First-principles data

compound & space group & case & method & remark & result & measured \\
\hline
LaYPd2 & P4/mmm & - & PET-OMat-S (machine-learned potential) & - & formation energy -0.81 eV/atom & - \\
Ti$_{3}$Si$_{4}$C$_{7}$ & R3m & biaxially strained by -1% in the (10$\bar{1}$0) plane & PBEsol & - & volume 11.2 Å³/atom & - \\
CuCdAlS$_{3}$ & Cm & biaxially strained by -2% in the (001) plane & HSE06 & - & lowest optical phonon at the zone centre (negative if imaginary) 58.94 cm⁻¹ & - \\
Si$_{5}$C$_{3}$ & Amm2 & 4 GPa & HSE06 & - & computed band gap 0.00 eV & - \\
Ga$_{4}$AlP$_{5}$ & I$\bar{4}$ & - & HSE06 & - & volume 20.4 Å³/atom & - \\
YSF & Pnma & - & r2SCAN & - & lowest optical phonon at the zone centre (negative if imaginary) 33.76 cm⁻¹; mean electronic relative permittivity 4.156; long-wavelength refractive index (mean over directions) 2.039 & - \\
Pb2GeSi2 & R-3m & on the lattice of Sn2GeSi2 & HSE06 & doubtful: a control may not isolate what it is meant to, or may not be quite as described & density of states within about 0.2 eV of the Fermi level 0.181 states/eV per atom & - \\
Ga2B4As3Sb3 & P3m1 & - & r2SCAN & without LO-TO splitting & highest zone-center phonon 657 cm-1 & - \\
Ag$_{2}$InGaTe$_{4}$ & I$\bar{4}$ & 8 GPa & r2SCANh & - & computed smallest direct gap 1.645 eV & AgGa0.5In0.5Te2 (alloy, I-42d): band gap = 1.12 eV (film, 295 K, optical absorption edge) \\
Ta$_{2}$ZrAsP$_{2}$ & Amm2 & - & PBEsol & - & lowest optical phonon at the zone centre (negative if imaginary) 112.1 cm⁻¹; electron-phonon coupling constant λ 0.494; electrons' mean free path at 300 K 3.003 nm & - \\
Zr$_{2}$InAl & P4/mmm & - & PBEsol & without LO-TO splitting & highest zone-center phonon 307 cm-1 & - \\
In$_{3}$GaS$_{3}$Se$_{3}$ & R3 & biaxially strained by -2% in the (0001) plane & PBEsol & - & lowest optical phonon at the zone centre (negative if imaginary) 46.36 cm⁻¹ & - \\
KIBr$_{2}$ & R$\bar{3}$m & - & HSEsol & - & lowest optical phonon at the zone centre (negative if imaginary) 13.55 cm⁻¹ & - \\
Sn$_{2}$PbO$_{6}$ & Cm & - & SevenNet-l3i5 (machine-learned potential) & - & shear modulus (Hill average) 38.36 GPa; Young's modulus (Hill average) 101.8 GPa; highest zone-centre vibration of the computed cell 668.6 cm⁻¹; energy of mixing from PbO2 and SnO2 in the C2/m structure 14.13 meV/atom; Poisson's ratio (Hill average) 0.327; longitudinal speed of sound in a polycrystal 4.566 km/s & - \\
NbLuS2O2 & C2 & - & DD-RSH-CAM & - & computed band gap 1.73 eV & - \\
HfIrGe$_{2}$ & P4/nmm & - & PBEsol & - & computed band gap 0.00 eV & - \\
Ca$_{4}$PbO$_{5}$ & I4/m & - & r2SCAN & without LO-TO splitting & highest zone-center phonon 417 cm-1 & - \\
Rb$_{2}$ZrBr$_{6}$ & I4/m & - & evGW0@r2SCAN & - & computed smallest direct gap 5.471 eV & - \\
Mg$_{2}$Y$_{6}$Ga$_{3}$Si & I4mm & - & r2SCAN & - & density of states within about 0.4 eV of the Fermi level 0.604 states/eV per atom; highest zone-centre vibration of the computed cell 238.9 cm⁻¹; energy of mixing from MgY3Ga2 and MgY3Si2 in the P4/mmm structure 0.283 meV/atom & - \\
Zr$_{2}$RuZn & P4/mmm & - & LDA & - & formation energy -0.45 eV/atom & - \\
LaPt2Al2 & I4/mmm & - & PBEsol & - & resistivity at 300 K 21.6 μΩ cm & - \\
GeVTe3 & R-3 & on the lattice of GeCrTe3 & LDA & - & magnetic moment 0.40 μB/atom & - \\
AgHg2AlSe3S & Cm & - & r2SCAN+rVV10 & - & hole mass (harmonic mean over directions) 0.812 m_e & - \\
SrCu$_{2}$SiS$_{4}$ & I$\bar{4}$2m & - & r2SCAN & - & density 3.902 g/cm³; mean distance to the nearest neighbour 2.294 Å; lattice constant a 6.208 Å; lattice constant c 8.194 Å; mean distance from the Sr site to its 4 nearest neighbours 2.954 Å & SrCu2SiS4 (phase not stated): density = 3.825 g/cm³ (X-ray density, trigonal) \\